First-principles data

crystal  symmetry  functional  result  experiment
ordered Mg0.5Hg0.5Te  I-42d  r²SCAN+rVV10  bulk over shear modulus 3.12; longitudinal sound speed 3.14 km/s; transverse sound speed 1.49 km/s; mean sound speed 1.68 km/s; Debye temperature 154 K; minimum lattice thermal conductivity 0.32 W/(m K)  -
C8H24AsInSi2  P-1  HSE06  theoretical band gap 4.76 eV  -
PuTl2O2Cl4  C2/m  r²SCAN+U  magnetisation 0.099 T  -
NaMo2O2(PO4)(P2O7)  P21/c  r²SCAN+U shifted to the HSE06 gap  refractive index at long wavelengths 1.81; electronic permittivity 3.27; refractive index at 589 nm 1.85; birefringence at long wavelengths 0.085; birefringence at 589 nm 0.094; Abbe number 24  -
Rh2MnTi  Fm-3m  r²SCAN  reflectance (450 nm) 57 %; reflectance (550 nm) 56 %; reflectance (633 nm) 54 %; reflectance (650 nm) 55 %  -
Y3Mg8  R-3m  r²SCAN  nearest neighbours (Mg–Mg) 3.07 Å; nearest neighbours (Y–Mg) 3.13 Å  -
La3IrAu  Pnma  r²SCAN  volume 29.7 Å³/atom  -
U3CdNa4N8  R-3m  r²SCAN  volume 14.4 Å³/atom  -
SnAl3Au4La2  P-4m2  r²SCAN  bulk modulus 98 GPa  -
PaCa2Tl3Se6  C2/m  r²SCAN+rVV10  distance to the next valence band 0.72 eV  -
V2YCaO6  P2_1  r²SCAN+U  bulk over shear modulus 1.92; longitudinal sound speed 8.03 km/s; transverse sound speed 4.45 km/s; mean sound speed 4.96 km/s; Debye temperature 663 K; minimum lattice thermal conductivity 1.9 W/(m K)  -
LaBi2Cu2O4S2  I4/mmm  r²SCAN+rVV10  permittivity at 633 nm (ε1) 8.3; permittivity at 633 nm (ε2) 2.3  -
lithium propanoate  P2_1/c  r²SCAN+rVV10  volume 8.8 Å³/atom  volume = 9.64 Å³/atom (298 K, diffraction)
Cd2CaRb2Te4  C2/m  r²SCAN+rVV10 shifted to the HSE06 gap  refractive index at long wavelengths 2.40; electronic permittivity 5.74; refractive index at 589 nm 2.63; birefringence at long wavelengths 0.077; birefringence at 589 nm 0.110; onset of direct absorption at 1 per μm 2.36 eV  -
IrNiMg4La2  Amm2  r²SCAN  permittivity at 633 nm (ε1) -1.1; permittivity at 633 nm (ε2) 21  -
AuFe2TlBr8  P-1  r²SCAN+U+rVV10 shifted to the HSE06 gap  refractive index at long wavelengths 2.07; electronic permittivity 4.29; refractive index at 589 nm 2.26; birefringence at long wavelengths 0.158; birefringence at 589 nm 0.234; onset of direct absorption at 1 per μm 2.55 eV  -
AgIr3Ca2Ge4  P-4m2  r²SCAN  resistivity times mean free path along worst axis 24.5 ×10⁻¹⁶ Ω m²  -
GaZnMg2  P2_1/m  r²SCAN  interband ε2 (3 eV) 12; interband ε2 (5 eV) 2.3  -
CrFe3  Immm  r²SCAN  magnetisation 1.34 T; spin polarisation at Fermi level -19 %  -
CoZnRb6O5  Cm  r²SCAN+U  net magnetic moment 0.23 μB/atom  -
ZnZr5Sb3  P6_3/mcm  r²SCAN  plasma frequency 2.46 eV; rms Fermi velocity 3.40 ×10⁵ m/s; resistivity times mean free path 30.1 ×10⁻¹⁶ Ω m²; lowest plasma frequency 2.43 eV; highest plasma frequency 2.52 eV; resistivity times mean free path along best axis 29.9 ×10⁻¹⁶ Ω m²  -
La3ZnO  Cmcm  r²SCAN+rVV10  interband ε2 (0.5 eV) 65; interband ε2 (0.75 eV) 47; interband ε2 (1 eV) 46; interband ε2 (1.25 eV) 37; interband ε2 (1.5 eV) 29; interband ε2 (2 eV) 16  -
GaCr2Mo  Ama2  r²SCAN  mean Bader basin volume (Mo) 16.4 Å³; mean Bader basin volume (Cr) 11.9 Å³; mean Bader basin volume (Ga) 14.7 Å³  -
Mg14CuYO16  P4/mmm  r²SCAN  distance to the next valence band 0.59 eV  -